Formula; Symmetry; System; Method; Remark; Formation enthalpy [eV atom⁻¹]; expt.
PtNi2; P2_1/m; magnetic ordering: ferromagnetic; r2SCAN meta-GGA; -; -0.08; -
AlGa2N3; Cm; -; revPBE; doubtful: it includes the strain energy of another functional's geometry; -0.54; -
Al2NP; P-3m1; -; rVV10; -; -0.25; -
TiWAl2Co2; Imm2; -; MACE-MPA-0 (machine-learned potential); -; -0.33; -
NiPt; R-3m; -; DFT-LDA; -; -0.02; NiPt (P4/mmm): formation enthalpy -19 kJ/mol (298 K, calorimetry)
monoclinic ZrO2; -; -; DFT-LDA; -; -4.02; formation enthalpy -1080 kJ/mol (monoclinic, 298 K)
GdMo4Si2; P4_2/mnm; -; PBE+U; -; -0.25; -
ordered LiTa0.5Nb0.5O3; C2/c; -; DFT-LDA; -; -2.94; -
GdIr3B3Si; P63/m; -; PBE+U; -; -0.30; -
δ-Ni2Al3; P-3m1; -; DFT (PBE); -; -0.62; formation enthalpy -67.5 kcal/mol (298 K)
PbSiP2; R3m; -; vdW-DF-C09; -; 0.11; -
CdSn2Se2Te; C2; C2 order with 50% unlike pairs; SCAN; doubtful: it includes the strain energy of another functional's geometry; -0.34; -
YAH (YAlO3); -; -; DFT (PBE); -; -3.26; YAlO3 (perovskite, Pnma): formation enthalpy -1813.4 kJ/mol, or -3.7589 eV/atom (298 K)
Li2TaVO6; R-3; -; revTPSS; -; -2.39; -
CaLuCrO4; Cmcm; -; PBE+U; -; -3.12; -
FePt2Pd; P4/mmm; -; DFT (PBEsol); not the ground state; -0.15; -